La1 S3 Sc1 in No. 62 | r²SCAN | density 4.07 g/cm³ | energy above competing phases -25 meV/atom | cohesive energy 5.76 eV/atom
Ge1 Si3 Ti2 in No. 59 | r²SCAN | net moment 0.0 μB per atom
Fe1 V3 in No. 223 | r2SCAN, from the optical spectrum | plasma energy of the free electrons 2.62 eV
pyrite-type MgSe$_{2}$ | r2SCAN+rVV10 | volume 22 Å³ per atom
Hf3 N8 Zr5 in No. 187 | r²SCAN | computed band gap 0.0 eV
As1 Sb1 Te3 in No. 12 | r2SCAN+rVV10 | energy of formation -0.1 eV per atom
AgAlS$_{2}$ (silver aluminum sulfide) in No. 156 | HSE | computed band gap 2.9 eV [lab value: AgAlS2 (I-42d): band gap 3.13 eV (single crystal, room-temperature gap)]
Be1 Cd4 Se5 in No. 82, (310) face | r2SCAN+rVV10 | surface energy 0.6 J/m²
Ba1 O9 Si3 Ti1 in No. 188 | G0W0 with the Bethe-Salpeter equation (from r2SCAN) | computed optical gap by G0W0 and the Bethe-Salpeter equation 4.55 eV | energy of the lowest direct exciton by G0W0 and the Bethe-Salpeter equation 4.59 eV | computed binding energy of the exciton that the optical gap counts 1.66 eV
MgCu2-type BaPt$_{2}$ | Ziman's formula (on r2SCAN's electron-phonon coupling, with PBEsol's spin-orbit correction) | rise of the phonon-limited resistivity with temperature at 300 K in r2SCAN, with any correction for spin-orbit coupling 0.342 % per K
CaTeO3 in P21 | HSE | computed band gap 4.4 eV
O2 Pr2 Sb1 in No. 139 | GGA-PBEsol | shear modulus 34 GPa | Young's modulus 87 GPa
Ba2W3O10 in C2/m | r2SCANh | net moment 0.0 μB per atom
Co3 Dy2 Fe1 in No. 166 | r2SCAN+DMFT at 600 K with a fixed double counting (remark: 4f levels left out) | daylight transmittance of a metal's 10 nm film by DMFT 20 % | paramagnet's gap in DMFT's optics 0.0 eV | weight of the conductivity under 0.5 eV by DMFT, as a share of the bands' 107 % | absorption coefficient at 5000 nm by DMFT 28.1 per μm | reflectance at 5000 nm by DMFT 84 % | solar absorptance of a flat surface by DMFT 36.7 %
Ga6 La4 O15 in No. 46 | HSE | computed band gap 4.7 eV
MoB$_{3}$ (molybdenum triboride) in No. 166 | anisotropic Eliashberg theory in r2SCAN | superconducting temperature by anisotropic Eliashberg theory in r2SCAN, with any correction for spin-orbit coupling 0.0 K
O4 W1 Y1 in No. 65 | r2SCAN+U, with HSE06's ε∞ | highest vibration at Γ, with the longitudinal shift 859 cm⁻¹
Rb$_{2}$W$_{2}$O$_{7}$ (rubidium ditungstate) in No. 14 | r²SCAN | bulk modulus 56 GPa
Zr8Sn4CN3 in P-3m1 | GGA-PBEsol | density 7.66 g/cm³ | energy above competing phases 13 meV/atom | states at Fermi level 0.42 per eV per atom
Pd5GaBi in P4/mmm | r²SCAN | energy of formation -0.4 eV per atom
CdAs$_{2}$ (cadmium diarsenide) in No. 164 | r2SCAN+D4 | energy of formation 0.1 eV per atom [lab value: CdAs2 (I4122): formation enthalpy -4.2 kcal/mol (298 K)]
N1 O5 Sc5 in No. 8 | r²SCAN | net moment 0.0 μB per atom
In1 Nb1 S2 in No. 187 | r²SCAN | energy of formation -1.0 eV per atom
In1 Sm2 Te1 in No. 63 | HSE (remark: 4f levels left out) | computed band gap 0.0 eV